{"compound": "SnGeSiO6", "space_group": "P2", "method": "hybrid DFT (HSE06)", "theoretical band gap [eV]": 4.83}
{"compound": "cubic perovskite lead metastannate", "space_group": "Pm-3m", "method": "optB88-vdW", "theoretical band gap [eV]": 0.62, "expt.": "PbSnO3 (Fd-3m): band gap 2.8 eV (powder, UV-vis diffuse reflectance)"}
{"compound": "triclinic Ge₂BiSbTe₅", "space_group": "P1", "system": "ordering with P1 symmetry, 56% of pairs unlike", "method": "DFT (PBEsol)", "theoretical band gap [eV]": 0.16}
{"compound": "6H-barium titanate", "method": "HSE06+D3(BJ)-ATM", "theoretical band gap [eV]": 3.26, "expt.": "BaTiO3 (tetragonal perovskite): band gap 3.2 eV (approximate value)"}
{"compound": "tetragonal diplatinum silicide", "system": "uniaxial [100] strain of +2.4%", "method": "DFT (PBE)", "theoretical band gap [eV]": 0.00}
{"compound": "monoclinic Mo₅W₃N₈", "space_group": "Pm", "method": "AM05", "theoretical band gap [eV]": 0.00}
{"compound": "rhombohedral CuCo₆", "space_group": "R-3m", "method": "r²SCAN+rVV10", "theoretical band gap [eV]": 0.00}
{"compound": "trigonal BaGeCO", "space_group": "P3m1", "method": "AM05", "theoretical band gap [eV]": 0.00}
{"compound": "SnCaHf2O6", "space_group": "Amm2", "system": "on the lattice of SnSrHf2O6", "method": "PBE0@PBE", "theoretical band gap [eV]": 5.08}
{"compound": "SiGe", "space_group": "Pmna", "system": "+4.5% shear strain between [100] and [010]", "method": "GFN1-xTB (tight binding)", "remark": "doubtful: the gap is so narrow that the bands may be crossed or inverted", "theoretical band gap [eV]": 0.09, "expt.": "Si0.5Ge0.5 (alloy, amorphous): optical gap 1.43 eV (film, hydrogenated a-Si,Ge:H, about 50 at.% Ge, magnetron sputtered, Tauc plot)"}
{"compound": "trigonal In₃GaN₄", "space_group": "P3m1", "system": "under +5.4% shear between [11-20] and [0001]", "method": "DFT (PBEsol)", "theoretical band gap [eV]": 0.00}
{"compound": "trigonal sulfur", "space_group": "P3₁21", "system": "+0.75% biaxial strain parallel to (0001)", "method": "PBE+D3", "theoretical band gap [eV]": 2.11, "expt.": "unstrained S (Fddd): band gap 2.6 eV (300 K)"}
{"compound": "ilmenite-type ZnGeO3", "space_group": "R-3", "system": "+0.5% biaxial strain in the (10-10) plane", "method": "DFT (PBE)", "theoretical band gap [eV]": 2.06}
{"compound": "4H-silicon carbide", "system": "+4.5% biaxial strain parallel to (0001), zero out-of-plane strain", "method": "HSE06@PBE", "theoretical band gap [eV]": 2.82, "expt.": "unstrained SiC (4H, P63mc): band gap 3.2 eV (indirect)"}
{"compound": "tetragonal AlCo₂Y₂As", "space_group": "P4mm", "method": "DFT (PBE)", "theoretical band gap [eV]": 0.00}
{"compound": "tetragonal InNaTe₂", "space_group": "I4/mcm", "method": "HSE06+D3(BJ)", "theoretical band gap [eV]": 1.35}